DFT results

PET-OMat-S (machine-learned potential) predicts that tetragonal MnCoNi6 (space group P4/mmm) (+1.6% biaxial strain in the (001) plane) has a total energy per atom referenced to zero strain of 3.722 meV atom⁻¹ and a mean in-plane normal stress in the tension-positive convention of 3.259 GPa.
GGA-PBEsol gives trigonal ordered Mg0.5Zn0.5S0.75Se0.25 (space group P3m1) a formation energy from the elements of -1.03 eV per atom.
RPBE gives rutile-type tungsten(IV) oxide an average volume per atom of 11.5 Å3/atom. When WO2 (P21/c) is measured, the volume is 11.09 Å³/atom (diffraction).
DFT-LDA predicts that antifluorite dipotassium selenide (space group Fm-3m) (+3% biaxial strain in the (001) plane) has a calculated E_gap of 1.82 eV.